First-principles data

We ran HISS+SOC on the monoclinic Ga4P3Sb(010) surface (space group Cm) (4.0 Å film) and found that its CBM depth below vacuum is 3.48 eV.
We ran PET-OMat-S+D3(BJ) (machine-learned potential) on neutral antisite Se on the S sublattice in monoclinic RbAg2PS2Se2 (space group C2) (32-atom cell, from the pure elements) and found that its energy of formation is 0.44 eV.
We ran AM05 on Mn at the W position in scheelite CaWO4 (12.5% Mn) and found that its total spin magnetic moment of the cell is 1 Bohr magnetons and its maximum local spin moment is 0.767 Bohr magnetons.
We ran HSE06 on a neutral O vacancy defect (next to 2 Fe and 2 Zr) in orthorhombic Fe2ZrO5 (space group Cmcm) (48-atom cell, from the pure elements) (remark: doubtful: it includes the strain energy of another functional's geometry) and found that its energy of formation is 5.76 eV.
We ran SOGGA on monoclinic Mn2Co4AlSi (space group C2/m) and found that its computed band gap is 0.00 eV.
We ran PBEsol on wolframite-type NiMoO4 (remark: not the ground state) and found that its maximum local spin moment is 1.476 Bohr magnetons. Measurements on NiMoO4 (C2/m) find an ordered moment of 1.62 μB (for Ni, 1.5 K, neutron powder diffraction).
When rhombohedral CoPt3Al4 (space group R3) is calculated with r2SCAN, the electronic DOS in a window of about ±0.4 eV centered on the Fermi energy is 0.512 states/eV per atom, the arithmetic mean of the Voigt and Reuss shear moduli is 74.10 GPa, the Hill Young's modulus EH is 197.4 GPa, the formation energy referenced to the P213 phases of PtAl and CoAl is 31.54 meV atom⁻¹, the Poisson's ratio (Hill) is 0.332 and the longitudinal sound velocity vl (polycrystalline) is 5.124 km s⁻¹.
When BaZn2Al (space group R3m) is calculated with rMS-RPBEl, the electronic DOS in a window of about ±0.2 eV centered on the Fermi energy is 0.713 states/eV per atom and the ⟨vF⟩ is 3.955 10⁵ m/s.